Computed values

## Ga2NiSc in Cmcm, #63
PBE results
G: 61 GPa
elastic modulus: 153 GPa

## As2HgO6Zr in R-3, #148
r2SCAN results
total magnetic moment per atom: 0.0 μB/atom

## NaPb2Se3 in Immm, #71
r2SCAN results
formation energy from the elements: -0.7 eV/atom

## O7Si2Ti2 in C2/m, #12
r2SCAN results
total magnetic moment per atom: 0.0 μB/atom

## Br4HgMg in R-3m, #166
HSE06+D3 results
theoretical minimum vertical gap between the valence and conduction bands: 3.32 eV
crystal density: 5.55 g cm⁻³
decomposition energy (negative if stable): 24 meV atom⁻¹

## antifluorite dilithium polonide
r2SCAN+rVV10 results
total magnetic moment per atom: 0.0 μB/atom

## Bi4Cl5O8Y3 in P4mm, #99
r2SCAN+rVV10 results
volume per atom: 17 Å^3/atom

## BaNiO8Rh3 in R-3m, #166
r2SCAN+U results
volume per atom: 15 Å^3/atom

## FeMnSe2 in I-42d, #122
r2SCAN results
total magnetic moment per atom: 0.2 μB/atom

## RuSb in P63/mmc, #194
r2SCAN results
formation energy from the elements: -0.1 eV/atom

## Br6LiMnRu in P312, #149, element: Ru
r2SCAN+U+V results
mean Hubbard parameter U from r2SCAN linear-response calculations: 4.27 eV
average intersite interaction V with the ligands from r2SCAN linear-response theory: 0.21 eV

## KCuSe in P4/nmm
r2SCAN results
formation energy from the elements: -0.7 eV/atom

## TlScSe2 in R-3m
HSEsol results
volume per atom: 25 Å^3/atom

## I3TlV in P63/mmc, #194
r2SCAN+rVV10 results
volume per atom: 35 Å^3/atom

## MgCN2 in R-3m
r2SCAN results
crystal density: 2.47 g cm⁻³
decomposition energy (negative if stable): -317 meV atom⁻¹
cohesive energy E_c: 5.48 eV/atom

## BaNaSb in P-62m, #189
vdW-DF3-opt2 results
volume per atom: 35 Å^3/atom

## AgNaO6Os2 in P2/c, #13
a study of an altermagnet's splitting in HSE06 (with r2SCAN's k-mesh correction) results
HSE06-calculated average altermagnetic (AM) splitting of opposite-spin bands: 0.041 eV

## BaBe2(BO3)2 in C2
r2SCAN results
theoretical minimum vertical gap between the valence and conduction bands: 5.92 eV

## As2PbSi in I-42d, #122
r2SCAN+rVV10 results
formation energy from the elements: 0.0 eV/atom

## CuGaSe4Zn2 in I-4, #82
r2SCANh results
theoretical minimum vertical gap between the valence and conduction bands: 1.61 eV
crystal density: 5.42 g cm⁻³
decomposition energy (negative if stable): 6 meV atom⁻¹

## Bi2O8Pd5 in P-4m2, #115
r2SCAN+rVV10 results
G: 23 GPa
elastic modulus: 65.4 GPa

## Br12Sr7 in R-3, #148
HSEsol results
theoretical minimum vertical gap between the valence and conduction bands: 1.73 eV
crystal density: 3.33 g cm⁻³
decomposition energy (negative if stable): 78 meV atom⁻¹

## CaFeO3 in P21/c
HSE06 results
highest magnetic moment on any atom: 3.84 μ_B
saturation magnetization: 0.00 T
experiment: ordered moment 3.5 μB (for Fe, the larger of two sites' moments, by neutron diffraction)

## BeGeLi2O4 in Pc, #7
r2SCAN+rVV10 results
volume per atom: 9 Å^3/atom